Computed values

Mo₂Zr in I4₁/amd, No. 141, neutral vacancy on the Zr sublattice, under -0.8% of biaxial strain in the (001) plane, 24-atom cell
functional: GGA-PBEsol
mean outward shift of the defect site's first shell of neighbours: -0.015 Å
largest shift of a host atom: 0.029 Å

Al4PAs2Sb, (11-20) film, about 8 Å thick (on the ordered crystal's own axes), with Bi for the outermost Sb
functional: r2SCAN+D4
ionization potential: 5.24 eV

HfWN2O2 in Pc, (010) surface, 10.1 Å film
functional: GGA-PBEsol
electron affinity: 5.13 eV

orthorhombic PtSi
functional: GGA-PBEsol
formation energy: -0.73 eV per atom
lab value: formation enthalpy -120 kJ/mol (298.15 K)

ordered SnSe₀.₂Te₀.₈ in R3̄m, No. 166
functional: PET-OMat-S (machine-learned potential)
elastic constant C44: 37.17 GPa

Sb4Se3Te3 in C2/m
functional: GGA-PBEsol
mean distance from Se to its 3 nearest neighbours: 2.868 Å

GeS₂ in P4₂/nmc, No. 137, neutral interstitial O, 24-atom cell, S-rich
functional: revPBE+D3(BJ)
remark: doubtful: it includes the strain energy of another functional's geometry
formation energy: -0.20 eV

ordered Ge₀.₅SiSn₀.₅C (100) in Imm2, No. 44, 4.7 Å film
functional: GGA-PBEsol
mean distance to the nearest neighbour: 2.005 Å
distance between the film's outermost nuclei: 3.485 Å
shortest distance between two atoms: 1.800 Å